{"formula": "MoVSeTe3", "case": "2D sheet, +2.4% biaxial strain in its plane", "xc": "DFT-PBE", "density of states within about 0.2 eV of the Fermi level [states/eV per atom]": 0.512, "spin polarisation near the Fermi level [%]": -16.13, "largest spin moment on one atom [μB]": 0.650}
{"formula": "La3ScGe3", "sg": "P-6m2", "case": "at 3 GPa", "xc": "DFT (LDA)", "remark": "doubtful", "density of states within about 0.2 eV of the Fermi level [states/eV per atom]": 0.488}
{"formula": "CdZrO3", "sg": "Pm-3m", "case": "on the lattice of CaZrO3", "xc": "DFT (LDA)", "density of states within about 0.2 eV of the Fermi level [states/eV per atom]": 0.254}
{"formula": "Hf2S3Te", "sg": "No. 156", "xc": "r2SCAN+rVV10", "density of states within about 0.2 eV of the Fermi level [states/eV per atom]": 0.356}
{"formula": "B2 LaMg", "sg": "Pm-3m", "xc": "DFT-r2SCAN", "density of states within about 0.2 eV of the Fermi level [states/eV per atom]": 1.015, "mean Fermi velocity [10⁵ m/s]": 3.472, "shear modulus (Hill average) [GPa]": 21.13, "Young's modulus (Hill average) [GPa]": 52.70, "elastic constant C11 [GPa]": 46.38, "elastic constant C12 [GPa]": 28.90}
{"formula": "Bi2GaTl", "sg": "No. 115", "xc": "DFT-PBEsol", "remark": "doubtful", "density of states within about 0.2 eV of the Fermi level [states/eV per atom]": 0.300}
{"formula": "Ni", "sg": "Im-3m", "xc": "DFT (LDA)", "density of states within about 0.2 eV of the Fermi level [states/eV per atom]": 1.810, "mean Fermi velocity [10⁵ m/s]": 2.736, "spin polarisation near the Fermi level [%]": -25.72, "largest spin moment on one atom [μB]": 0.335, "measured": "Ni (Fm-3m): ordered moment 0.62 μB (for Ni, neutron scattering)"}
{"formula": "WRuN2", "sg": "No. 156", "xc": "DFT-r2SCAN", "density of states within about 0.2 eV of the Fermi level [states/eV per atom]": 0.591, "mean Fermi velocity [10⁵ m/s]": 3.700}
{"formula": "MoW6", "sg": "No. 69", "xc": "DFT-r2SCAN", "density of states within about 0.2 eV of the Fermi level [states/eV per atom]": 0.434}
{"formula": "hcp elemental lithium", "case": "+3.6% shear strain between [11-20] and [1-100]", "xc": "DFT-PBEsol", "density of states within about 0.2 eV of the Fermi level [states/eV per atom]": 0.487, "mean Fermi velocity [10⁵ m/s]": 7.634}
{"formula": "RuZrSi", "sg": "No. 189", "xc": "WC", "density of states within about 0.2 eV of the Fermi level [states/eV per atom]": 0.462}
{"formula": "AuCoSi4", "sg": "No. 166", "case": "+1.6% biaxial strain in the (10-10) plane", "xc": "vdW-DF", "density of states within about 0.2 eV of the Fermi level [states/eV per atom]": 0.364}
{"formula": "Ge2C3", "sg": "No. 166", "xc": "DFT (LDA)", "density of states within about 0.2 eV of the Fermi level [states/eV per atom]": 0.159}
{"formula": "Ni3CdO4", "sg": "No. 221", "xc": "DFT-PBE", "density of states within about 0.2 eV of the Fermi level [states/eV per atom]": 0.222}
{"formula": "CuNiCo", "sg": "No. 107", "case": "+1% uniaxial strain along [110]", "xc": "DFT-PBEsol", "density of states within about 0.2 eV of the Fermi level [states/eV per atom]": 0.874, "mean Fermi velocity [10⁵ m/s]": 3.229, "spin polarisation near the Fermi level [%]": -63.92, "largest spin moment on one atom [μB]": 1.670, "energy relative to the unstrained cell [meV/atom]": 0.531, "uniaxial stress, positive in tension [GPa]": 1.565}
{"formula": "Hg3Sb2", "sg": "No. 224", "xc": "DFT-r2SCAN", "remark": "doubtful", "density of states within about 0.2 eV of the Fermi level [states/eV per atom]": 0.412}
{"formula": "vanadium(III) nitride", "sg": "No. 225", "case": "on the lattice of NbN", "xc": "DFT-PBE", "density of states within about 0.2 eV of the Fermi level [states/eV per atom]": 1.210}
{"formula": "Mn6GeSi", "sg": "No. 123", "case": "on the lattice of Ru6GeSi", "xc": "DFT-PBE", "density of states within about 0.2 eV of the Fermi level [states/eV per atom]": 0.908, "spin polarisation near the Fermi level [%]": -38.28, "largest spin moment on one atom [μB]": 3.036}
{"formula": "PdAgAu2", "sg": "No. 187", "xc": "DFT-PBE", "density of states within about 0.2 eV of the Fermi level [states/eV per atom]": 0.400, "mean Fermi velocity [10⁵ m/s]": 8.120}
{"formula": "SnPb2SiGe4", "sg": "Amm2", "case": "-1.5% biaxial strain in the (010) plane", "xc": "DFT (LDA)", "remark": "doubtful: the average over energy may be far from the value at the Fermi level itself, and can even change the other way", "density of states within about 0.2 eV of the Fermi level [states/eV per atom]": 0.059}
{"formula": "NiRuGeSi", "sg": "No. 11", "case": "+4.5% biaxial strain in the (010) plane", "xc": "DFT-PBEsol", "density of states within about 0.2 eV of the Fermi level [states/eV per atom]": 0.457, "energy relative to the unstrained cell [meV/atom]": 53.54, "mean in-plane stress, positive in tension [GPa]": 13.45}
{"formula": "Sn", "sg": "I-43d", "xc": "DFT-PBEsol", "density of states within about 0.2 eV of the Fermi level [states/eV per atom]": 0.576}
{"formula": "MoSiC2", "sg": "No. 156", "case": "+2.4% biaxial strain in the (0001) plane", "xc": "DFT-PBE", "density of states within about 0.2 eV of the Fermi level [states/eV per atom]": 0.318, "mean Fermi velocity [10⁵ m/s]": 3.276, "energy relative to the unstrained cell [meV/atom]": 17.63, "mean in-plane stress, positive in tension [GPa]": 9.549}
{"formula": "Si4GeC3", "sg": "No. 8", "xc": "DFT-r2SCAN", "density of states within about 0.2 eV of the Fermi level [states/eV per atom]": 0.121}
{"formula": "ZrWSe4", "sg": "No. 156", "xc": "DFT (LDA)", "density of states within about 0.2 eV of the Fermi level [states/eV per atom]": 0.350}
{"formula": "orthorhombic nickel monogermanide", "sg": "No. 62", "case": "+1.5% biaxial strain in the (001) plane", "xc": "DFT-r2SCAN", "density of states within about 0.2 eV of the Fermi level [states/eV per atom]": 0.278}
{"formula": "copper(II) sulphide", "sg": "No. 131", "case": "+1.6% uniaxial strain along [100]", "xc": "PW91", "density of states within about 0.2 eV of the Fermi level [states/eV per atom]": 0.386, "mean Fermi velocity [10⁵ m/s]": 6.280}
{"formula": "AlTi3N4", "sg": "No. 156", "xc": "DFT (LDA)", "density of states within about 0.2 eV of the Fermi level [states/eV per atom]": 0.620}
{"formula": "Ru5NbAl4", "sg": "No. 83", "case": "+1.5% shear strain between [110] and [001]", "xc": "DFT (LDA)", "density of states within about 0.2 eV of the Fermi level [states/eV per atom]": 0.569}
{"formula": "VRuBi2O6", "sg": "No. 123", "case": "at 4 GPa", "xc": "vdW-DF-C09", "density of states within about 0.2 eV of the Fermi level [states/eV per atom]": 0.617, "spin polarisation near the Fermi level [%]": 50.48, "largest spin moment on one atom [μB]": 0.875}
{"formula": "Pt2Ag2Mo3W", "sg": "No. 25", "xc": "DFT-PBEsol", "density of states within about 0.2 eV of the Fermi level [states/eV per atom]": 0.555}
{"formula": "L10 NiCu", "case": "+1% uniaxial strain along [100]", "xc": "DFT-PBE", "remark": "doubtful", "density of states within about 0.2 eV of the Fermi level [states/eV per atom]": 1.256}